DFT results

Compound, Symmetry, Case, observed, Functional, Result
CaF2, P42/mnm, -, "CaF2 (fluorite, Fm-3m): smallest direct gap = 11.7 eV (single crystal, Γ15-Γ1 interband transition, above exciton peak, reflection spectra)", DD-RSH-CAM, calculated smallest direct gap 13.49 eV
Sr2ZnPBi, Cmc21, at 4 GPa, -, HSE, calculated smallest direct gap 0.423 eV
Pb₂Hg₂MgTe₅, "Imm2, no. 44", -, -, HSE, calculated smallest direct gap 1.245 eV
PbZrSn₂O₆, "P4mm, no. 99", at a pressure of 2.5 GPa, -, HSE12, calculated smallest direct gap 3.620 eV
titanite-type CaGe₂O₅, "C2/c, no. 15", [100]–[010] shear strain: +5.4%, -, HSE, calculated smallest direct gap 4.636 eV; energy relative to the unstrained cell 6.373 meV/atom; shear stress 3.313 GPa
Cd₃Sn₂S₃Se₂, "Imm2, no. 44", -, -, HSE, calculated smallest direct gap 1.472 eV
Zn₂Hg₂STe₃, "R3m, no. 160", -, -, HLE17, calculated smallest direct gap 0.254 eV
Mg₂GeO₄, "I4̄2d, no. 122", -, "Mg2GeO4 (spinel, Fd-3m): optical gap = 5.1 eV (film, spectroscopic ellipsometry)", DD-r2SCANH, calculated smallest direct gap 7.027 eV
AlAgO₂, "Pna2₁, no. 33", "under uniaxial strain of +1.5% in the [010] direction, other dimensions fixed", -, HSE, calculated smallest direct gap 2.654 eV; median energy of the optical transitions 9.921 eV
C₄H₁₀N₁₂O₈, "C2/c, no. 15", at a pressure of 6 GPa, -, GW (G0W0@r2SCAN), calculated smallest direct gap 5.958 eV
GaInB₄As₆, "Cm, no. 8", uniaxial strain ε = -2% along [001], -, r²SCAN, calculated smallest direct gap 0.684 eV
Ga₈TeSe₄S₃, "P3m1, no. 156", -, -, r2SCAN+D3(BJ), calculated smallest direct gap 0.706 eV
ordered CdSe₀.₂Te₀.₈, "I4̄, no. 82", [110]–[001] shear strain: +2.25%, "unstrained CdSe0.2Te0.8 (alloy, F-43m): band gap = 1.43 eV (photoluminescence)", PBE0@PBE, calculated smallest direct gap 1.895 eV
AuCs₃Ge₄, "Pmmn, no. 59", uniaxial strain ε = -0.5% along [010], -, HSE06@PBE, calculated smallest direct gap 1.421 eV
YBrClI, "P1̄, no. 2", uniaxial strain ε = -1% along [010], -, r2SCAN+rVV10, calculated smallest direct gap 2.905 eV
Hg₂Cd₂MgTe₅, "I4̄m2, no. 119", uniaxial strain ε = -1% along [001], -, HSE, "calculated smallest direct gap 1.028 eV; energy relative to the unstrained cell 0.287 meV/atom; uniaxial stress, positive in tension -0.241 GPa"